Calculated properties

Task: estimate the PBEsol result for RbScGeBr<sub>3</sub>Cl<sub>3</sub> (P1).
Answer: calculated VBM–CBM gap 2.87 eV

Task: estimate the HSE06 result for ScIrGa<sub>2</sub> (Cmcm).
Answer: density of states within about 0.2 eV of the Fermi energy 0.454 states/eV per atom

Q: What does r2SCAN give for CsGeSe<sub>3</sub> (P-1) (at the lattice parameters of CsSnSe<sub>3</sub>)?
A: The mean nearest-neighbor separation is 2.606 Å and the Ge-site bond length averaged over the 5 nearest neighbours is 2.601 Å.

Q: What does HSE06 give for BaAgSn (P-6m2)?
A: The calculated VBM–CBM gap is 0.00 eV.

Q: What does r2SCAN give for YScPd<sub>2</sub> (Fm-3m) (at the lattice parameters of YScCu<sub>2</sub>) (remark: without LO-TO splitting)?
A: The highest Γ-point phonon frequency is 217 cm⁻¹.

Task: estimate the LAK result for KLi2SeCl (I4mm).
Answer: average volume per atom 23.1 Å³ per atom

Task: estimate the PBEsol result for InAl<sub>3</sub>PAs<sub>3</sub> (P3m1).
Answer: minimum optical phonon frequency ω<sub>min</sub> at the Γ point (imaginary modes negative) 43.33 cm⁻¹

Task: estimate the r2SCAN result for SiGe (I212121) (remark: without LO-TO splitting).
Answer: highest Γ-point phonon frequency 479 cm⁻¹
When Si0.5Ge0.5 (diamond-type random alloy, Fd-3m) is measured, the highest zone-centre phonon is 490 cm⁻¹ (film, 300 K, Raman scattering).

Q: What does optB88-vdW give for Ta3RuCN3 (Pm)?
A: The density of states within about 0.2 eV of the Fermi energy is 0.201 states/eV per atom.

Task: estimate the PBEsol result for Ni3In (P63/mmc).
Answer: enthalpy of formation -0.09 eV/atom
As measured, it has a formation enthalpy of -46.93 kJ/mol (298.15 K, experimental value quoted from Schmid).

Task: estimate the PBEsol result for FrRb<sub>2</sub>Ag<sub>3</sub>P<sub>2</sub> (R-3m).
Answer: bulk modulus K 26 GPa

Q: What does OFR2 give for Mg<sub>2</sub>HfIn (C2/m)?
A: The density of states within about 0.4 eV of the Fermi energy is 0.423 states/eV per atom.